Calculated properties

According to DFT (LDA), the Bi_Zr defect in monoclinic ZrGe₂SiO₈ (C2/m, No. 12) (1-in-4 replacement) has a net spin moment of the cell of 0.996 μB and a largest spin moment on one atom of 0.138 μB. At the DFT-PBEsol level, the (11-20) face of trigonal InGaNSb (P3m1, No. 156) (5.8 Å thick layer) shows a work function of 4.7 eV. In experiments on GaTe0.5Se0.5 (alloy, monoclinic, C2/m), the band gap is 1.8 eV (nanostructure, photoluminescence). According to PBE+D3(BJ), a sheet of Ga2TeSe (P3m1) (3 layers) has a theoretical band gap of 0.6 eV. At the DFT (LDA) level, the neutral V_As defect (site 3 of 6) in trigonal In₅AlAs₆ (P3m1, No. 156) (36-atom cell, μ_i = μ_i(pure element)) (remark: doubtful) shows a defect formation energy of 3.4 eV. At the DFT-PBEsol level, the (010) surface of TaVO5 (P21/m) (9.3 Å film) shows an electron affinity of 5.3 eV. At the DFT-PBEsol level, the (11-20) surface of CdZnSe2 (P3m1) (6.3 Å film) shows an electron affinity of 4.1 eV. At the DFT-PBE level, the (111) face of Cu3Au-type Ni₃Pt (6.3 Å thick layer) shows a mean distance to the nearest neighbour of 2.541 Å, a distance between the film's outermost nuclei of 4.207 Å and a shortest distance between two atoms of 2.526 Å. At the AM05 level, Hg substituting for Ga in a sheet of GaAlO3 (1 in 7) shows a net spin moment of the cell of 1 μB and a largest spin moment on one atom of 0.163 μB. At the DFT (LDA) level, a two-dimensional structure of Ga₄TeSeS₂ shows a theoretical band gap of 1.3 eV. According to DFT (LDA), rhombohedral GeCrTe₃ (R-3, No. 148) (remark: doubtful: it includes the strain energy of another functional's geometry) has an energy of formation of -0.1 eV/atom. In experiments on SiO2 (P42/mnm), the optical gap is 8.75 eV (single crystal, 290 K, optical absorption threshold). According to PBE+D3(BJ), monoclinic silica (SiO₂) (Cc, No. 9) has a theoretical smallest direct gap of 5.568 eV. At the DFT (LDA) level, monoclinic Cs₅KCl₆ (C2/m, No. 12) shows a static permittivity of 10. In experiments on GaP0.5As0.5 (alloy, F-43m), the smallest direct gap is 2.04 eV (polycrystal, 1e+17 carriers per cm³, 300 K, electroreflectance). At the MS2 level, the (100) face of orthorhombic Ga₂PAs (Pmn2₁, No. 31) (7.9 Å thick layer) shows a theoretical smallest direct gap of 2.034 eV. According to DFT-r2SCAN, Ti substituting for Sc (site 2 of 4) in Y2Sc5InN8 (C222) (10% Ti) has a theoretical widest gap near the Fermi level of 0.803 eV and a theoretical gap between filled and empty levels of 0.000 eV. At the PBE0@PBE level, a sheet of WMoS4 (Pmma) (1 layer) shows an ionization energy of 6.4 eV. According to DFT-PBEsol, the (001) face of monoclinic Ga₂Al₂SiO₈ (C2/m, No. 12) (7.5 Å thick layer) has a surface energy of 1.5 J/m2. According to DFT-PBEsol, a (110) surface slab of Co₂GaAl (≈8-Å-thick layer) has a density of states within about 0.2 eV of the Fermi level of 0.748 states/eV per atom. According to DFT-PBEsol, orthorhombic Ni₂SiGe (Pmc2₁, No. 26) has a volume of 13 Å³/atom. At the DFT-HSE06 level, the (100) face of tetragonal BaZnAsF (P4/nmm, No. 129) (8.4 Å thick layer) shows an ionization energy of 4.0 eV. At the DFT-PBE level, the neutral Zr_Ge defect (site 2 of 2) in tetragonal HfZrGe₂O₈ (I-4, No. 82) (24-atom cell, μ_i = μ_i(pure element)) shows a defect formation energy of -4.8 eV. At the DFT-r2SCAN level, cubic Nb₄CN₃ (Pm-3m, No. 221) shows a density of states within about 0.4 eV of the Fermi level of 0.460 states/eV per atom, a shear modulus (Hill average) of 172.6 GPa, a Young's modulus (Hill average) of 439.2 GPa and a highest zone-centre vibration of the computed cell of 558.2 cm⁻¹. At the PET-OMAD-S (machine-learned potential) level, Pt substituting for Ir in HfIr3 (Pm-3m) (1 in 24) shows a substitution energy of -0.5 eV. At the MACE-MPA-0 (machine-learned potential) level, cubic antiperovskite potassium auride oxide shows a bulk modulus of 18 GPa. According to PET-OMAD-S (machine-learned potential), the Ga_Si defect in trigonal CdSiCTe (P3m1, No. 156) (1-in-9 replacement) has a substitution energy of -0.1 eV. At the DFT-PBE level, a (001) surface slab of hafnium digermanide (HfGe₂) (≈9 Å thick, Hf → Lu substitution at the outermost Hf sites) shows a work function of 3.5 eV. According to DFT-PBEsol, the (001) face of FeB-type titanium monosilicide (Pnma, No. 62) (7.5 Å thick layer) (remark: doubtful: it includes the strain energy of another functional's geometry) has a surface energy of 2.7 J/m2. At the PBE+D3 level, the (111) face of antifluorite rubidium sulfide (18.1 Å thick layer) shows an electron affinity of 1.1 eV. At the DFT-PBEsol level, the (100) surface of NbAs2 (C2/m) (4.1 Å film) shows a mean distance to the nearest neighbour of 2.557 Å, a distance between the film's outermost nuclei of 3.287 Å and a shortest distance between two atoms of 2.523 Å. According to DFT-PBE, monoclinic Cd₈S₄Se₃Te (Pm, No. 6) has a volume of 29 Å³/atom. At the DFT-PBE level, trigonal In₂AlN₃ (P3m1, No. 156) shows a theoretical gap between filled and empty levels of 0.181 eV. At the DFT-PBE level, the As_Si defect in rhombohedral Ba₃Al₃SiGe₂ (R32, No. 155) (1-in-4 replacement) shows a density of states within about 0.4 eV of the Fermi level of 0.523 states/eV per atom. According to PET-OMAD-S (machine-learned potential), the (100) face of orthorhombic Pt₂GeSi (Pmma, No. 51) (7.5 Å thick layer) has a surface energy of 0.7 J/m2.